Computed values

the Cr2HgO7(001) surface in C2, monoclinic (spin-unpolarized) was studied in r²SCAN+rVV10, where its valence band maximum below the vacuum level equals 7.65 eV.
Within DFT (r2SCAN), Al6LaBa in Pmma, orthorhombic is found to have a D_calc of 3.76 g/cm³, a formation energy with respect to competing phases of 34 meV atom⁻¹, a cohesive energy E_c of 3.80 eV per atom and a total DOS at the Fermi energy of 0.37 per eV per atom.
Ir3PaB2 in P6/mmm, hexagonal was studied in DFT (r2SCAN), where its D_calc equals 15.84 g/cm³, its formation energy with respect to competing phases equals 535 meV atom⁻¹, its cohesive energy E_c equals 6.83 eV per atom and its total DOS at the Fermi energy equals 0.54 per eV per atom.
[Zn(pz)2(SiF6)] (pz = pyrazine) was studied in r²SCAN-D4 geometry with van der Waals radii, where its free diameter of the channel bottleneck equals 3.47 angstrom.
Within our DFT code (r²SCAN), Si with 25% Ge, doped with 10^20.44 cm⁻³ Ga, grown at 900 °C (remark: in holes, at the solubility limit) is found to have a log10 doping limit (cm⁻³) of 20.44.
Within r²SCAN+rVV10, the (0001) surface of beta-HfNBr in R-3m is found to have an electron affinity E_ea calculated with a semilocal XC functional of 4.25 eV and an ionisation energy I at the semilocal level of 6.39 eV.
The (221) face of As (arsenic) in Pm-3m, cubic was studied in DFT (r2SCAN), where its work function equals 4.74 eV. Experimentally, As (R-3m) has a work function of 3.75 eV (flagged relatively uncertain, photoemission).
Within DFT (r2SCAN), CuLi3Te2 in Ibam, orthorhombic is found to have a magnetization M of 0.00 Bohr magnetons per atom.
WO2I2 (tungsten(VI) dioxydiiodide) in I4/mmm, tetragonal was studied in vdW-DF-cx, where its exfoliation energy equals 17.7 meV/Å².
hydrogen dissolved in W alloyed with 10 ppm Os at 250 °C was studied in our DFT code (LDA), where its binding energy of the trap equals 0.120 eV and its common logarithm of the permeability in mol/(m s √Pa) equals -15.44.
chalcopyrite CuAlSe2 in I-42d was studied in hybrid DFT (HSE06), where its cell volume per atom equals 21.9 Å^3/atom. Experimentally, it has a volume of 21.54 Å³/atom (diffraction).
RuNi3Co2P3 in Amm2, orthorhombic was studied in DFT (r2SCAN), where its E_form equals -0.48 eV per atom.
the A15 AlMo3(211) surface in Pm-3n, cubic was studied in DFT (PBE), where its work function equals 4.24 eV.
Within DFT (r2SCAN), Pb5Sn2Te8 in P-3m1 is found to have a magnetization M of 0.00 Bohr magnetons per atom.
ordered Cs0.5Li0.5Cl in P4/nmm, tetragonal was studied in DFT (r2SCAN), where its D_calc equals 3.05 g/cm³ and its formation energy with respect to competing phases equals -4 meV atom⁻¹.
Within VASP (RPBE), Os(0001)-supported Pt3In with an intermediate rhenium layer (strain +1.3%, temperature 250 °C) is found to have an energy of the most favorable exchange with the second layer of 1.85 eV, an adsorption energy of CO of -0.777 eV, a metal–CO stretching frequency for on-top CO of 443 cm^-1 and a C–O stretching wavenumber of CO adsorbed at a top site of 2053 cm^-1.
Within DFT (r2SCAN), Eu2SeF2 in I4/mmm is found to have a cell volume per atom of 20.0 Å^3/atom.
Cu3DySr2O6 in P4/mmm, tetragonal was studied in DFT (r2SCAN) (remark: 4f moments left out), where its magnetization M equals 0.00 Bohr magnetons per atom.
Within DFT (PBEsol), Lu2Ba3O5Se in P4/mmm, tetragonal is found to have a cell volume per atom of 19.1 Å^3/atom.
Within r²SCAN with independent particles and HSE06's gap, at long wavelengths, Mg2LiNaCl6 in C2/m, monoclinic (gap: HSE06, wavelength: 589, thickness: 500) is found to have an index of refraction n(λ → ∞) at the independent-particle level of 1.66 and a static birefringence Δn (IPA) of 0.014.
the F–Si(O)–O–Si–OCH3 dimer under +1% strain was studied in DFT (PBE), where its combined strain and steric hindrance energy equals 0.30 eV per dimer and its IE equals 4.85 eV.
CaCN2 (calcium carbodiimide) in Pnma, orthorhombic was studied in DFT (r2SCAN), where its E_form equals -1.02 eV per atom. Measurements on CaCN2 (F5_1, R-3m) find a formation enthalpy of -350.6 kJ/mol, or -0.9084 eV/atom (298 K).
Tl3CsCl4 in Im-3m, cubic was studied in r²SCAN+rVV10, where its D_calc equals 6.35 g/cm³, its formation energy with respect to competing phases equals 22 meV atom⁻¹ and its cohesive energy E_c equals 3.11 eV per atom.
ThY2Ge2 in P4/mbm, tetragonal was studied in DFT (r2SCAN), where its magnetization M equals 0.00 Bohr magnetons per atom.
Cu4VSb in P4/mmm, tetragonal was studied in DFT (r2SCAN), where its E_form equals 0.03 eV per atom.
Within hybrid DFT (HSE06), NaGaO2 (sodium metagallate) in R-3m, rhombohedral is found to have a calculated min. direct gap of 5.24 eV.
NiBa2F6 in I4/mmm, tetragonal was studied in r²SCAN+U, where its D_calc equals 5.54 g/cm³.
Within DFT (r2SCAN), the Pt2MgSi(0001) surface in P63/mmc, hexagonal is found to have a surface energy γ of 1.37 J m⁻².
Within DFT (r2SCAN), PbRh3Ge2 in P21/c, monoclinic is found to have an E_form of -0.45 eV per atom.
Within DFT (r2SCAN), the Pt2PrH2(10-11) surface in P6/mmm, hexagonal is found to have a surface energy γ of 1.01 J m⁻².
Within DFT (r2SCAN), Tl2U2O7 in Imma is found to have a magnetization M of 0.00 Bohr magnetons per atom.
ZrP2S6 in P42/m, tetragonal was studied in vdW-DF3-opt2, where its magnetization M equals 0.00 Bohr magnetons per atom.